Computed values

PET-OMat-S (machine-learned potential) predicts that Co4ZnIn3 in P4/mmm, tetragonal has a volume of 14.4 Å³ per atom. HSE06 predicts that BaCuSi2 in Cmcm, orthorhombic has a volume of 21.4 Å³ per atom. PBEsol predicts that chalcopyrite CdSnP2 ((100) in-plane biaxial strain of -1%) has a volume of 24.9 Å³ per atom. r2SCAN gives ordered SnS0.25Se0.75 in C2/m, monoclinic ([001] axis strained uniaxially by -2.4%) a volume of 26.3 Å³ per atom. r2SCAN gives RbAlSe2O8 in P-3m1 (at 12 GPa) a volume of 12.8 Å³ per atom. HSE06 predicts that FeGa5 in I4/mcm (remark: doubtful) has a volume of 16.9 Å³ per atom. SevenNet-l3i5 (machine-learned potential) gives Na2PbZn2S4 in C2/m a volume of 24.4 Å³ per atom. PBEsol predicts that Ti2TaC in P6_3/mmc, hexagonal (at 20 GPa) has a volume of 12.7 Å³ per atom. MACE-MPA-0 (machine-learned potential) predicts that TiNb6In in Amm2 has a volume of 18.5 Å³ per atom. PBEsol predicts that Pd2Pb in P6_3/mmc, hexagonal ((0001) in-plane biaxial strain of -1%) has a volume of 17.3 Å³ per atom. r2SCAN predicts that LaAg5Se4 in C2/m has a volume of 24.6 Å³ per atom. HSE06 predicts that LaTaN2O in Fmmm, orthorhombic ([100] axis strained uniaxially by -3%) has a volume of 12.8 Å³ per atom. MACE-MPA-0 (machine-learned potential) gives Ti4ReCo in Cmmm, orthorhombic a volume of 15.1 Å³ per atom. SevenNet-0 (machine-learned potential) gives Au9AgIn2 in I4/mmm, tetragonal (I4/mmm-type order, 56% pairs of dissimilar atoms) a volume of 18.7 Å³ per atom. SevenNet-l3i5 (machine-learned potential) predicts that ordered ScTe0.5Se0.5 in Cm, monoclinic has a volume of 23.3 Å³ per atom. LDA gives L12 VCo3 ((001) in-plane biaxial strain of +2.4%) a volume of 10.4 Å³ per atom. Experimentally, unstrained VCo3 (P6/mmm) has a volume of 11.21 Å³/atom (diffraction). HSE06 predicts that In6TaVO8 in Pmm2, orthorhombic ((001) in-plane biaxial strain of +1.6%) has a volume of 20.1 Å³ per atom. HSE06 gives ordered MgP0.5Sb1.5 in Cmc2_1, orthorhombic a volume of 31.0 Å³ per atom. PET-MAD-S 1.6 (machine-learned potential) predicts that Fr3CuAg2Bi2 in P-1, triclinic (P-1-type order, 33% pairs of dissimilar atoms) has a volume of 39.1 Å³ per atom. r2SCAN predicts that ordered Cd0.75Mg0.25S0.5Te0.5 in Pm, monoclinic has a volume of 29.6 Å³ per atom. PET-OMat-S (machine-learned potential) predicts that Pt6Al in R-3, rhombohedral has a volume of 15.5 Å³ per atom. r2SCAN+D3(BJ) gives C12H14Cl2P2O8 in P-1 a volume of 10.6 Å³ per atom. r2SCAN gives beta-Mg2P2O7 in C2/m a volume of 10.6 Å³ per atom. In experiments on Mg2P2O7 (C2/m), the volume is 10.69 Å³/atom (diffraction). PET-OMat-S (machine-learned potential) predicts that LiVC2O6 in R-3, rhombohedral has a volume of 9.7 Å³ per atom. r2SCAN+D3(BJ) predicts that ordered Ta0.5Nb0.5S2 in P-3m1, trigonal ((0001) in-plane biaxial strain of -1%) has a volume of 18.9 Å³ per atom. PET-OMat-S (machine-learned potential) gives ordered NbGa0.75Al0.25 in Pmm2, orthorhombic a volume of 16.9 Å³ per atom. GFN1-xTB (tight binding) gives zinc-blende GaN in F-43m a volume of 12.9 Å³ per atom. In experiments on GaN (P63mc), the volume is 11.52 Å³/atom (diffraction). r2SCAN predicts that TaNbRu3 in Cmcm, orthorhombic has a volume of 15.7 Å³ per atom. MACE-MPA-0 (machine-learned potential) gives Sr4Bi2O in I4mm, tetragonal (remark: doubtful) a volume of 32.0 Å³ per atom. PET-MAD-S 1.6 (machine-learned potential) predicts that Cu8Ge in I4/mmm, tetragonal (at 20 GPa) has a volume of 10.6 Å³ per atom. PET-OMat-S (machine-learned potential) gives CaYLi2Pb2 in P-3m1, trigonal a volume of 25.4 Å³ per atom. PBEsol predicts that Pt3Cu2 in R-3m, rhombohedral has a volume of 13.8 Å³ per atom.